In experiments on unstrained SiO2 (P42/mnm), the optical gap is 8.75 eV (single crystal, 290 K, optical absorption threshold). mBEEF predicts that beta-cristobalite SiO2 in I-42d (+1% [100] uniaxial strain) has a calculated minimum direct energy gap of 6.311 eV.

SCAN+rVV10 predicts that ScInN2 in Pmma has a calculated minimum direct energy gap of 1.385 eV.